DFT-r2SCAN gives Ti4MnAu3 (P4/mmm) a DOS near E$_{F}$ (about ±0.2 eV) of 0.679 states/eV per atom, a spin polarization around the Fermi energy of 6.08 % and a largest on-site spin moment of 0.824 Bohr magnetons.
MACE-MPA-0 (machine-learned potential) gives PbTa$_{7}$O$_{9}$ (P4/mmm, tetragonal) a C44 of 62.19 GPa, a ν$_{VRH}$ of 0.335, a longitudinal sound speed in the polycrystalline material of 5.005 km/s, a v$_{t}$ (polycrystal) of 2.496 km/s and a Debye temperature from elastic constants of 352.9 K.
DFT-PBEsol gives PbRhO$_{3}$ (P6$_{3}$/mmc, hexagonal) (at the lattice parameters of BaRhO$_{3}$) a R at 589 nm of 25.53 %, a RI at 589 nm of 2.745, an imaginary part of the refractive index at 589 nm of 0.848 and a RI at 193 nm of 1.385.
GLLB-SC predicts that scheelite-type SrMoO4 (I41/a) (at 16 GPa) has a computed minimum direct band gap of 6.069 eV.
DFT-PBEsol gives Ba$_{2}$LuRuO$_{6}$ (P4/mmm, tetragonal) (at the lattice parameters of Sr$_{2}$LuRuO$_{6}$) (remark: doubtful) a spin polarization around the Fermi energy of 40.30 %.
DFT-PBEsol gives Na$_{3}$ScCl$_{6}$ (R$\bar{3}$, rhombohedral) a C33 of 38.84 GPa, a C44 of 12.88 GPa, a ν$_{VRH}$ of 0.306, a longitudinal sound speed in the polycrystalline material of 4.141 km/s, a v$_{t}$ (polycrystal) of 2.191 km/s and a Debye temperature from elastic constants of 251.0 K.
DFT-r2SCAN gives Co2AgNi5 (P2) (+1.5% biaxial strain in the (001) plane) a d$_{max}$ from Ag to its first coordination shell of 2.623 angstrom and a strain component in the direction normal to (001) of -0.934 %.
PBEsol+U gives TlCrIO$_{6}$ (C2, monoclinic) (up-up-down magnetic order) a magnetization M of 0.07 μ_B/atom.
DFT-HSE06 gives LaTaN$_{2}$O (Fmmm, orthorhombic) (-0.75% (001) biaxial strain) a computed electronic band gap of 1.67 eV. In experiments on unstrained LaTaN2O (alloy, C2/m), the band gap is 1.9 eV (optical measurement).
DFT (LDA) gives La3Rh2InGa2 (Amm2) a formation energy per atom of -0.65 eV per atom.
mBEEF gives Ba$_{2}$Au$_{6}$SiGe (P4mm, tetragonal) (at 6 gigapascals) a computed electronic band gap of 0.00 eV.
SevenNet-l3i5 (machine-learned potential) gives InLaAu2Zn2 (C2/m) a formation energy per atom of -0.52 eV per atom.